First-principles data

Calculations on Rb2LaHgF8 (space group P-1) with r2SCAN yield a nearest-neighbour bond length d(Hg–F) of 2.06 Å, a nearest-neighbour bond length d(La–F) of 2.33 Å and a nearest-neighbour bond length d(Rb–F) of 2.71 Å.
With r²SCAN+U, we obtain for Mo2MgO4 (space group #227) a DOS effective mass m_d* of the conduction band of 0.52 m_0, an effective density of states at the conduction band edge at room temperature of 9.4e+18 cm^-3, an energy separation to the next conduction band of the same spin of 0.25 eV, a hole mass of 2.5 m_0, a m_dh* of 2.3 m_0 and an effective density of states at the valence band edge at room temperature of 8.7e+19 cm^-3.
With r2SCAN, we obtain for V5Ga5Al2 (space group C2/m) a ħω_p of 1.70 eV, a root-mean-square Fermi velocity of 2.03 ×10⁵ m/s, a ρ_0 × λ of 38.2 ×10⁻¹⁶ Ω m², a lowest Drude plasma frequency of 1.50 eV, an ω_p,max of 2.00 eV and a ρλ product along the best axis of 29.1 ×10⁻¹⁶ Ω m².
With r²SCAN+rVV10, we obtain for Tl2TiS3 (space group P21/m) a hole effective mass at 15° from the a axis of 0.19 m_0, a m_h* (∥ b) of 2.0 m_0 and a hole effective mass at 15° from the normal to the ab plane of 2.2 m_0.
With r²SCAN+rVV10, we obtain for ZrCaSb (space group #129) an average volume per atom of 26.5 Å³ per atom.
Calculations on ScNi2Ge (space group Cmcm) with r2SCAN yield a formation energy of -0.59 eV per atom.
With r2SCAN, we obtain for CuAg2GeS4 (space group #82) a width of the photon-energy range with hyperbolic dispersion of 0.00 eV and an average interband dielectric loss factor ε″ over the 800–2500 nm band of 5.4.
Calculations on CsAgPuSeS2 (space group P21/m) with r²SCAN+rVV10 yield a band center ε_5f − E_F of occupied Pu states of -1.67 eV, a Se 4p orbital occupancy per atom of 4.7, a band center ε_4p − E_F of occupied Se states of -2.20 eV, a S 3p orbital occupancy per atom of 4.6 and a band center ε_3p − E_F of occupied S states of -2.59 eV.
With r²SCAN shifted to the HSE06 gap with spin–orbit coupling, we obtain for PbS2 (space group #205) a static refractive index n(0) of 3.01, an electronic part of the relative permittivity (ε_el) of 9.05, a n(589 nm) of 3.46, a photon energy at which the direct absorption coefficient reaches 1 μm⁻¹ of 1.28 eV, a computed absorption threshold measured from the band-gap energy of 0.14 eV and a photon energy at which the direct absorption coefficient reaches 10 μm⁻¹ of 1.89 eV.
Calculations on YbO2H2Cl (space group #11) with r²SCAN+rVV10 yield a mean atoms-in-molecules (AIM) charge on Yb of 2.21 e, a mean atoms-in-molecules (AIM) charge on O of -1.32 e, a mean atoms-in-molecules (AIM) charge on H of 0.59 e and a mean atoms-in-molecules (AIM) charge on Cl of -0.77 e.
Calculations on BaNi4Si12 (space group Im-3) with r2SCAN yield a nearest-neighbour bond length d(Ni–Si) of 2.31 Å and a nearest-neighbour bond length d(Ba–Si) of 3.20 Å.
Calculations on SnBiNa2Br8 (space group #10) with r²SCAN+rVV10 yield a Sn spin moment magnitude (with SOC) of 0.20 μ_B.
Calculations on La2RuIn (space group Amm2) with r2SCAN yield a volume-normalized absorption cross section of a small nanosphere in water (400–700 nm) of 16 μm²/μm³ and a volume-normalized absorption cross section of a small nanosphere in water (700–1350 nm) of 5.2 μm²/μm³.
Calculations on ordered Zr0.25Ti0.75Sb0.5P0.5 (space group #156) with r2SCAN yield a stiffness coefficient c11 of 190 GPa, a stiffness coefficient c12 of 72.9 GPa, a stiffness coefficient c13 of 89.5 GPa, a stiffness coefficient c33 of 202 GPa, a stiffness coefficient c44 of 114 GPa and a stiffness coefficient c14 of -3.3 GPa.
Calculations on α-P3N5 (space group #15) with r2SCAN yield a computed derivative of the smallest direct gap with respect to ln V of -4.31 eV and a bulk modulus B of 150 GPa. In the lab, P3N5 (Imm2) shows a bulk modulus of 130.3 GPa (powder, high-pressure XRD).
Calculations on Sr2GeTe2S2 (space group #11) with r²SCAN+rVV10 yield a magnitude of the S quadrupole coupling constant of 21.2 MHz and a S NQR frequency ν_NQR (highest line) of 10.6 MHz.